Calculations on YIrAl (space group Pnma) with r2SCAN yield a real dielectric function ε_1(633 nm) of -1.8 and an optical dielectric constant (imaginary part, 633 nm) of 16.

Calculations on Na2Ba6Mn2Ru2O17 (space group P63/mmc) with r2SCAN+U yield a splitting between the top valence band and the next same-spin band of 0.00 eV.

Calculations on trigonal LaIn2Ge2 (space group P-3m1) with r2SCAN yield a mean interband ε″ (800–2500 nm) of 26.

With r2SCAN, we obtain for tetragonal Hf4Se (space group I-42d) an electron occupation of the 5d subshell per hafnium atom of 3.1, a mean energy of the filled hafnium 5d states measured from the Fermi level of -1.71 eV, an electron occupation of the 4p subshell per selenium atom of 4.3 and a mean energy of the filled selenium 4p states measured from the Fermi level of -5.81 eV.

With r2SCAN, we obtain for orthorhombic CuScSnTe2Se (space group Cmcm) a density-of-states mass of conduction electrons of 1.6 m_e, a N_C (300 K) of 5e+19 per cm³, an energy of the next conduction band above the lowest one of 0.04 eV, an effective mass of a hole (m*_h) of 0.55 m_e, a hole DOS effective mass of 0.87 m_e and a valence-band effective DOS at 300 K of 2e+19 per cm³.

With r2SCAN, we obtain for monoclinic Nd5As2O10Cl (space group C2/m) a hole eff. mass (c direction) of 3.1 m_e, a m_h* normal to the bc plane of 6.6 m_e and a hole effective mass along the b axis of 7.9 m_e.

With r2SCAN, we obtain for tetragonal V3Cr2Mn (space group P4/mmm) a V_zz at the Cr nucleus of 1.02 ×10²¹ V/m², a quadrupole asymmetry parameter for chromium of 0.00, an absolute value of the nuclear quadrupole coupling constant of chromium of 3.69 MHz, a Cr NQR frequency ν_NQR (highest line) of 1.84 MHz, a V_zz at the Mn nucleus of -1.79 ×10²¹ V/m² and a quadrupole asymmetry parameter for manganese of 0.00.

With r2SCAN, we obtain for tetragonal Zr2NbFe5B2 (space group P4/mbm) a real dielectric function ε_1(633 nm) of 18 and an optical dielectric constant (imaginary part, 633 nm) of 33.

With r2SCAN, we obtain for cubic ScNiPdAl (space group F-43m) a reflection dip wavelength λ_dip of 540 nm and a reflectance at the dip of 37 %.

With r2SCAN+U, we obtain for Ba2MgFe2B2P4O18 (space group P-1) an absolute value of the nuclear quadrupole coupling constant of magnesium of 27.6 MHz, a Mg NQR frequency ν_NQR (highest line) of 7.80 MHz, a V_zz at the Fe nucleus of 12.5 ×10²¹ V/m², a quadrupole asymmetry parameter for iron of 0.26, a V_zz at the B nucleus of -1.18 ×10²¹ V/m² and a quadrupole asymmetry parameter for boron of 0.22.

Calculations on rhombohedral Sr3ZnRhO6 (space group R-3c) with r2SCAN yield a m(Rh) of 0.49 μB and a m(O) of 0.06 μB. Experimentally, it has an ordered moment of 0.7 μB (for Rh, by neutron diffraction, on a powder).

With r2SCAN+rVV10, we obtain for trigonal Rb2CeCl6 (space group P-3m1) an energy separation between the two highest valence bands of 0.03 eV.